Simulation summary

- ScInW2N6 (Pm), -1% biaxial strain in the (100) plane: DFT (PBEsol) volume 13.9 A^3/atom
- BaV2PdO8 (P-3), under biaxial strain of +1% in the (11-20) plane: vdW-DF2 volume 15.5 A^3/atom
- SrAu2Zn (R-3m): vdW-DF-cx volume 22.3 A^3/atom
- SrLaAgAl (F-43m): DFT (PBEsol) volume 27.7 A^3/atom
- HfTi2Au2NiAl3 (Amm2): MACE-MPA-0 (machine-learned potential) volume 16.6 A^3/atom
- Zn4SnTe5 (I4/mmm): MACE-MPA-0 (machine-learned potential) volume 25.9 A^3/atom
- TaGaB (P21/m): MACE-MPA-0 (machine-learned potential) volume 12.7 A^3/atom
- Sc2ZnAg (Fm-3m): LAK volume 20.3 A^3/atom
- Ti2PdCu (P4/mmm): AM05 volume 14.6 A^3/atom
- AlBN2 (Cm), 4.5 GPa: rev-vdW-DF2 volume 8.9 A^3/atom
- BaMg6In2 (P4/mmm): HSE06 hybrid DFT volume 26.9 A^3/atom
- Ga2AlN3 (I-4m2), uniaxially strained by +1.6% along [110]: WC volume 11.2 A^3/atom
- CuSi2P3 (Imm2), -1% biaxial strain in the (100) plane: r2SCAN meta-GGA volume 17.6 A^3/atom
- ordered Sn0.75Ge0.25S (Pm): rVV10 volume 25.0 A^3/atom
- Cu3Ti (Fm-3m): DFT (PBEsol) volume 12.5 A^3/atom
- AgGeNO (Pmmn): r2SCAN meta-GGA volume 11.7 A^3/atom
- ordered Sr0.5Ca0.5SO4 (P-3m1): r2SCAN meta-GGA volume 14.8 A^3/atom
- Sr2HgI4 (R-3m): optB86b-vdW volume 45.2 A^3/atom
- CaMgSi (Pnma): r2SCAN meta-GGA volume 22.8 A^3/atom [lab value: volume = 22.68 Å³/atom (100 K, diffraction)]
- ordered ZrSi0.5Ge0.5O4 (I-4m2): SevenNet-l3i5 (machine-learned potential) volume 11.8 A^3/atom
- Hf2ZrIr6Pt3 (C2/m), under biaxial strain of +0.75% in the (001) plane: r2SCAN meta-GGA volume 15.7 A^3/atom
- Ba2Ca2P2O (I4/mmm): r2SCAN meta-GGA volume 25.8 A^3/atom
- LaAg2Al2 (I4/mmm), under biaxial strain of -0.75% in the (110) plane: DFT (PBEsol) volume 20.8 A^3/atom
- ordered Cd0.6Zn0.4S (R3m): r2SCAN meta-GGA volume 23.0 A^3/atom